compound & symmetry & system & measured & functional & mean atomic volume [Å³/atom] \\
\hline
Heusler ZnNi2Ge & - & at 3 GPa & - & PET-OMat-S (machine-learned potential) & 12.0 \\
ordered AlSe0.75S0.25 & #156 & - & - & PET-OMAD-S+D3(BJ) (machine-learned potential) & 22.5 \\
Zn3Be2S4Se & #160 & +0.8% uniaxial strain along [11-20] & - & PET-MAD-S 1.6 (machine-learned potential) & 18.1 \\
HfSSe & P2/m & +1.5% biaxial strain in the (100) plane & - & MACE-MPA-0+D3(BJ) (machine-learned potential) & 23.2 \\
Ti2NbHfO8 & #35 & at 10 GPa & - & GGA-PBEsol & 10.8 \\
ZnHgCdS3 & #156 & -3.6% biaxial strain in the (0001) plane & - & SevenNet-0 (machine-learned potential) & 23.4 \\
InP & #140 & - & InP (F-43m): volume 25.03 Å³/atom (diffraction) & GGA-PBEsol & 20.1 \\
CdNaSb & #62 & -2.4% biaxial strain in the (100) plane & - & r²SCAN & 26.1 \\
Zr3Mo3GaSn & R3 & at 12 GPa & - & GGA-PBEsol & 16.8 \\
ordered Hf0.8Ti0.2C & #71 & - & - & GGA-PBEsol & 11.9 \\
Al6GaAs5Sb2 & #160 & -0.8% biaxial strain in the (0001) plane & - & GGA-PBEsol & 24.3 \\
Pt3CoGeSi3 & #6 & +1% biaxial strain in the (010) plane & - & SevenNet-0 (machine-learned potential) & 14.8 \\
NaCuTiN2 & P-4m2 & - & - & GGA-PBEsol & 13.8 \\
Ni4SiGe3 & P21/m & +1.6% biaxial strain in the (010) plane & - & PET-OMat-S (machine-learned potential) & 13.3 \\
TaGeSi & I4mm & - & - & GGA-PBE & 15.6 \\
ordered Hf0.5Zr0.5O2 & #115 & -1.5% biaxial strain in the (100) plane & - & r²SCAN & 11.0 \\
Al3Ni3MoTi & #160 & - & - & PET-OMat-S (machine-learned potential) & 13.4 \\
ZnYPO & #166 & -1.6% biaxial strain in the (10-10) plane & - & PET-OMAD-S (machine-learned potential) & 15.7 \\
Cu2GaAlO4 & Pnnm & -3% biaxial strain in the (001) plane & - & GGA-PBEsol & 10.1 \\
PbSi3C3Sn & #8 & - & - & GGA-PBEsol & 15.3 \\
L12 FePd3 & - & +2.4% biaxial strain in the (001) plane & - & PET-OMat-S (machine-learned potential) & 14.9 \\
HfNiSi & F-43m & at 8 GPa & - & r²SCAN & 15.1 \\
NiPtGe2 & #11 & -1.5% biaxial strain in the (001) plane & - & GGA-PBEsol & 14.5 \\
As2Se3 & #166 & - & As2Se3 (P21/c): volume 25.93 Å³/atom (diffraction) & PBE+D3(BJ) & 22.4 \\